Simulation summary

Formula & Symmetry & Case & measured & Functional & Volume [Å³/atom] \\
\hline
LiAlO2 & P63/mmc & at 4 GPa & LiAlO2 (P41212) at ambient pressure: volume = 10.43 Å³/atom (345 K, diffraction) & HSE06 & 9.4 \\
AuIn₂SnBi intermetallic & P3m1 & biaxially strained by +1.5% in the (0001) plane & - & SCAN+rVV10 & 26.8 \\
CaAgSe2 & P4/mmm & - & - & PBEsol & 22.7 \\
cadmium mercury selenide Cd₃HgSe₄ & R3m & - & - & HSE06 & 29.2 \\
CsBrF6 & R-3m & +3% uniaxial strain along [0001] & unstrained CsBrF6 (R-3): volume = 17.48 Å³/atom (diffraction) & PET-MAD-S 1.6+D3(BJ) (machine-learned potential) & 18.2 \\
NbS₂H & R3m & - & - & rVV10 & 15.5 \\
Ta₂Nb₅ intermetallic & I4/mmm & biaxially strained by +1% in the (001) plane & - & PET-MAD-S 1.6 (machine-learned potential) & 18.3 \\
K₂TlPO₄ & Imm2 & biaxially strained by +0.75% in the (001) plane & - & HSE06 & 17.9 \\
NiAg2CuIn2 & P3m1 & - & - & r2SCAN & 16.5 \\
Fe₂Pt₃Ni₃ intermetallic & Cm & - & - & PET-OMat-S (machine-learned potential) & 13.1 \\
Fe3PdPtNi7 & Pmmm & - & - & HSE06 & 12.1 \\
C5H3IN2O2 & P1 & at 4 GPa & - & rVV10 & 10.6 \\